DFT results

[PBE] quartz-type germanium dioxide(0001), 5.8 Å film: mean distance to the nearest neighbour = 1.711 Å, distance between the film's outermost nuclei = 5.108 Å, shortest distance between two atoms = 1.639 Å
[optB88-vdW] L12 trinickel aluminide(111), 8.1 Å film (remark: doubtful: it includes the strain energy of another functional's geometry): surface energy = 2.22 J/m2
[PBEsol] Ge2S3Se, sheet: lattice constant a = 3.441 Å, lattice constant b = 5.946 Å, height between the outermost atoms = 2.925 Å
[r2SCAN] Cu2InScO4(11-20) in P-3m1, no. 164, 8.1 Å film: surface energy = 1.13 J/m2
[PBE] Sc2InAlO6 in R3, W substituting for In, 1 in 4: lattice constant a = 5.271 Å, lattice constant c = 14.13 Å, mean distance from the doped site to its 6 nearest neighbours = 2.131 Å, change in volume per atom = -0.815 %
[revPBE] ordered Zr0.5Ti0.5O2 in I41/amd, no. 141 (remark: doubtful: it includes the strain energy of another functional's geometry): formation energy = -3.00 eV/atom [lab value: ZrTiO4 (alloy, Pbcn): formation enthalpy = -2024 kJ/mol, or -3.497 eV/atom (298 K, oxide-melt solution calorimetry)]
[PBE] zinc-blende copper(I) chloride(110) in F-43m, no. 216, 5.7 Å film: surface energy = -0.07 J/m2
[LDA] germanium carbide in P63/mmc, no. 194, 2D form, 4 layers: cleavage energy = 0.21 J/m2